DFT results

Formula, Symmetry, Case, Theory, Remark, Result, observed
trigonal Te, P3221, -, DFT-LDA, without LO-TO splitting, highest phonon wavenumber at q = 0 (without LO–TO splitting) 126 cm-1, "highest zone-centre phonon 140 cm⁻¹ (trigonal, 300 K, Raman scattering)"
GaS, -, sheet, HSE06@PBE, -, calculated smallest direct gap 3.410 eV, -
MgTiO3, C2/m, -, rigid-ion Morse (force field), doubtful: it relaxed to a cell whose proportions differ from the given one's by over 8%, average volume per atom 11.6 Å³/atom, MgTiO3 (R-3): volume 10.25 Å³/atom (diffraction)
CsPbFBr2, P4/mmm, -0.75% uniaxial strain along [110], MACE-MPA-0+D3(BJ) (machine-learned potential), -, energy relative to the unstrained structure 0.103 meV/atom; applied uniaxial stress (σ > 0 for tension) -0.124 GPa, -
Mg3Cd3Zn2O8, Pmm2, +3% biaxial strain in the (001) plane, MACE-MPA-0 (machine-learned potential), -, average volume per atom 11.7 Å³/atom, -
SrTiO3, P4mm, -, HSEsol, -, calculated smallest direct gap 3.594 eV, "SrTiO3 (cubic perovskite, Pm-3m): smallest direct gap 3.75 eV (Γ-Γ)"
NiCu, P-6m2, -, DFT (PBEsol), -, average volume per atom 10.8 Å³/atom, -
ordered WSe1.5S0.5, -, "sheet, +2% biaxial strain in its plane", r²SCAN+rVV10, doubtful, EA 4.22 eV, -